crystal	space group	case	experiment	functional	remark	result
Pd4PtAg4	I4/mmm	-1% uniaxial strain along [001]	-	PBEsol	-	V/N 15.4 Å^3/atom
aluminum monoxycarbide (Al2CO)	R-3m	-	-	TPSS	-	direction-averaged hole mass mh (harmonic mean) 0.617 m_e
MgIn2SeS2Te	P1	on the lattice of MgGa2SeS2Te	-	r²SCAN	-	lowest ω_opt(Γ) (< 0 if imaginary) 62.90 cm-1; average electronic part of the relative permittivity 6.383; mean long-wavelength refractive index 2.526
BaPb2O3	Immm	-	-	AM05	-	effective mass of electrons 0.27 m_e
Cu3PS4	P-43m	-	Cu3PS4 (Pmn21): volume 17.52 Å³/atom (diffraction)	HSE06	-	V/N 17.6 Å^3/atom
BeCdGe2As4	I-4	-	-	r²SCAN	-	V/N 22.4 Å^3/atom
zirconium trisulfide (ZrS3)	P2_1/m	under uniaxial strain of -1.5% in the [010] direction	-	r2SCAN+D3(BJ)	-	largest Zr–ligand distance in the first coordination shell 2.725 Å; mean ε_trans 0.367 %
ordered Cd0.5Hg0.5S	P3m1	(1,1) superlattice	-	r2SCAN-L	-	calculated band gap 0.44 eV
HfTi2	P6/mmm	in the HfZr2 lattice	-	PET-OMat-S (machine-learned potential)	-	lowest ω_opt(Γ) (< 0 if imaginary) 58.40 cm-1
AuGaTe2	I-42d	-	-	PBEsol	-	elastic constant C44 22.38 GPa; ν_VRH 0.361; isotropic aggregate VP 3.308 km/s; shear sound speed (polycrystalline) 1.542 km/s; Debye temperature from elastic constants 165.6 K
Ba2CaAl	P4mm	-	-	PBEsol	-	mean density of states in a window of roughly ±0.2 eV centred on EF 1.222 states/eV per atom; average vF 2.753 10⁵ m/s; polycrystalline shear modulus in the Voigt-Reuss-Hill approximation 10.26 GPa; Hill-averaged Young's modulus 25.24 GPa; elastic constant C11 31.30 GPa; elastic constant C12 7.42 GPa
wurtzite-derived Zn2PN3	-	-2% equibiaxial strain in (010)	-	r²SCAN	-	lowest ω_opt(Γ) (< 0 if imaginary) 130.5 cm-1; average electronic part of the relative permittivity 4.991; mean long-wavelength refractive index 2.234
SiGe3S4Se4	Imm2	-	-	r2SCAN+D3(BJ)	-	V/N 25.6 Å^3/atom
Sr2CaSbCl3	P4/mmm	-	-	r²SCAN	-	mass density 3.108 g/cc; nearest-neighbor distance averaged over all atoms 3.032 Å; unit-cell edge length a 6.268 Å; c-axis length 6.029 Å; average bond length from Cl to its 4 closest atoms 3.094 Å
SrPbSSe	R3m	in the BaPbSSe lattice	-	MN12-SX	-	calculated direct band gap 2.470 eV
Ga3AlPAs3	Pmm2	-	-	PBEsol	-	lowest ω_opt(Γ) (< 0 if imaginary) 70.80 cm-1
Co9NiIr2	P-62m	-	-	PBEsol	-	net spin moment 1.23 μ_B/atom
ZrNbGeS6	P3m1	-	-	TPSS	doubtful: it includes the strain energy of another functional's geometry	ΔHf -0.92 eV atom⁻¹
BaAu2In	R-3m	-	-	PBEsol	-	resistivity–mean free path product in the basal plane 11.69 10⁻¹⁶ Ω m²; ν_VRH 0.333; isotropic aggregate VP 2.811 km/s; shear sound speed (polycrystalline) 1.407 km/s; Debye temperature from elastic constants 157.1 K
Ag4OSe	P4mm	-	-	PBEsol	without LO-TO splitting	highest-frequency Γ mode without LO–TO splitting 401 cm-1
Ca3BeN2O	P4/mmm	in the Sr3BeN2O lattice	-	MACE-MPA-0 (machine-learned potential)	without LO-TO splitting	highest-frequency Γ mode without LO–TO splitting 1115 cm-1
magnesium telluride (MgTe)	R3m	-	MgTe (F-43m): band gap 3.6 eV	HSE06	-	calculated direct band gap 3.269 eV
KLiO	F-43m	on the lattice of LiAgO	-	MACE-MPA-0+D3(BJ) (machine-learned potential)	without LO-TO splitting	highest-frequency Γ mode without LO–TO splitting 414 cm-1
NaLaTe2	R-3m	-	-	PBEsol	-	ΔHf -1.36 eV atom⁻¹
Fe2AlSi	P4/mmm	-1.2% equibiaxial strain in (100)	-	MS-B86bl	-	mean density of states in a window of roughly ±0.2 eV centred on EF 0.796 states/eV per atom; average vF 2.843 10⁵ m/s; ΔE vs. the undeformed cell 3.773 meV/atom; mean in-plane stress σ∥ (positive = tensile) -5.176 GPa
CuAgCdGeTe4	I-4	-	-	PET-OMAD-S (machine-learned potential)	-	ΔHf -0.11 eV atom⁻¹
BaAu2	P6/mmm	-	-	optB88-vdW	-	mean density of states in a window of roughly ±0.2 eV centred on EF 0.314 states/eV per atom
TiNbAl	P6_3/mmc	-	-	MACE-MPA-0 (machine-learned potential)	-	ΔHf -0.32 eV atom⁻¹
Mg2TiSn	P4/mmm	-	-	HSE06	-	ΔHf -0.14 eV atom⁻¹
Mn2InP2	Cmmm	in the Mn2InB2 lattice	-	PBEsol	without LO-TO splitting	highest-frequency Γ mode without LO–TO splitting 670 cm-1
Ni4NbV3	I4/mmm	-	-	PBEsol	without LO-TO splitting	highest-frequency Γ mode without LO–TO splitting 331 cm-1
Cu2InAlS2Se2	P1	-	-	MACE-MPA-0 (machine-learned potential)	without LO-TO splitting	highest-frequency Γ mode without LO–TO splitting 385 cm-1